GaB2P3 [#8], neutral O interstitial, supercell size: 24 atoms / r2SCAN meta-GGA / largest displacement of a host atom 0.418 Å
Ag8Al3Ga3 [Pm] / GGA-PBEsol / formation energy per atom -0.04 eV atom⁻¹
Be2SSe [#115], As at the S position, 1/16 substitution / GGA-PBEsol / calculated max. energy gap near E_F 1.770 eV / calculated HOMO-LUMO energy gap ΔE_HL 0.061 eV
RuIr5 (1 1 0) [#123], 5.7-Å-thick slab / DFT-LDA / E_vac − E_F 5.38 eV
Cd4Hf3SnO12 [#2] / r2SCAN meta-GGA / atomic volume 12.3 A^3/atom
Mg3La4Ag [#123], neutral Ag monovacancy, supercell size: 32 atoms / r2SCAN meta-GGA / DOS near E_F (about ±0.4 eV) 1.039 states/eV per atom
CaMg5As4 (11-20) [#164], 8.6-Å-thick slab / HSE06 hybrid DFT / calculated lowest direct band-gap energy E_dir 1.517 eV
CaTiNbIr2 [#119], Hf at the Ca position, 1/5 substitution / HSE06 hybrid DFT / DOS near E_F (about ±0.4 eV) 0.481 states/eV per atom
Co2Cu5Al [#25] / DFT-LDA / DOS near E_F (about ±0.4 eV) 0.834 states/eV per atom / spin polarization around the Fermi energy -48.31 % / largest local spin magnetic moment μ_spin 1.296 μB
LaPdMnGe2 [I-4m2] / BEEF-vdW / DOS near E_F (about ±0.4 eV) 0.524 states/eV per atom / spin polarization around the Fermi energy -4.53 % / largest local spin magnetic moment μ_spin 3.561 μB
Mg7Au [#225], Cd at the Mg position (next to 12 Mg), 1/56 substitution / r2SCAN meta-GGA (remark: doubtful) / DOS near E_F (about ±0.4 eV) 0.450 states/eV per atom
YRh4Ge2 (0 0 1) [#136], 3.8-Å-thick slab / PET-OMAD-S (machine-learned potential) / surface energy γ 1.86 J/m2
SrCaAgBi [#216], neutral antisite Ag on the Ca sublattice, 32-atom cell, chemical potentials of the pure elements / GGA-PBEsol / E_form 1.87 eV
SrAg2Te2 (10-11) [#164], 7.1-Å-thick slab / N12 / ionization potential 4.20 eV
Cs3Rb2AuBi2 [#166] / GGA-PBEsol / formation energy per atom -0.42 eV atom⁻¹
ZrV3C4 [#166] / HSE06 hybrid DFT / DOS near E_F (about ±0.4 eV) 0.351 states/eV per atom
CdZn3O4 [#31], Ag at the Cd position, 1/4 substitution / HSE06 hybrid DFT (remark: doubtful) / calculated max. energy gap near E_F 1.096 eV; vs experiment: CdZn3O4 (alloy, P63mc): band gap 2.46 eV (film, near-band-edge luminescence)
Ti3Ru [#71] / SG4 (remark: doubtful: it includes the strain energy of another functional's geometry) / formation energy per atom -0.39 eV atom⁻¹
In7GaP5As3 [#156], neutral P monovacancy (site 3 of 5), 48-atom cell, chemical potentials of the pure elements / r2SCAN+rVV10 / E_form 2.80 eV
CaPdAgSi2, (100)-oriented slab, thickness of about 10 Å, with substitution of the outermost Ag by Cd / r2SCAN meta-GGA / DOS near E_F (about ±0.2 eV) 0.413 states/eV per atom
MnP-type VS (1 1 0), 5.5-Å-thick slab / HSE06 hybrid DFT (remark: doubtful) / magnetic moment per atom 0.88 Bohr magnetons per atom
A15 V3Co, Ru at the Co position, 1/8 substitution / GGA-PBEsol / DOS near E_F (about ±0.4 eV) 0.993 states/eV per atom
SnGeTe3 (0 1 0) [#46], 6.3-Å-thick slab / HSE12 (remark: doubtful: it includes the strain energy of another functional's geometry) / surface energy γ -0.02 J/m2
Fe2PdNi6, (001)-oriented slab, roughly 7 angstroms thick, using the ordered phase's crystallographic axes / DFT-LDA / DOS near E_F (about ±0.2 eV) 1.376 states/eV per atom / spin polarization around the Fermi energy -72.43 % / largest local spin magnetic moment μ_spin 2.817 μB
Rb2CrF5 [P4/mmm], O substituting for F (2-fold site), 1 in 20 / r2SCAN meta-GGA / net spin magnetisation per cell 1 μB / largest local spin magnetic moment μ_spin 2.524 μB
IrCo2 [#12] / TM / magnetic moment per atom 1.33 Bohr magnetons per atom
Tl2InTiCl6 [#148], Br at the Cl position, 1/18 substitution / HSE06 hybrid DFT (remark: doubtful) / calculated max. energy gap near E_F 2.595 eV
Sc5SbSe4 [Immm] / GGA-PBEsol / calculated bandgap energy 0.00 eV
HfTaNi6 [P-6m2] / optB86b-vdW / DOS near E_F (about ±0.4 eV) 0.467 states/eV per atom
PtNiSb4 [P2/m], (110) surface, 9.5 Å film / r2SCAN-L / E_vac − E_F 4.62 eV
B2 TiRu, Mn at the Ti position, with 6.25% manganese / GGA-PBEsol / DOS near E_F (about ±0.4 eV) 0.363 states/eV per atom / spin polarization around the Fermi energy 23.41 % / net spin magnetisation per cell 3.845 μB / largest local spin magnetic moment μ_spin 3.416 μB
Zn3BPO7 [#8] / r2SCAN meta-GGA / average nearest-neighbor distance around Zn (CN = 4) 2.026 Å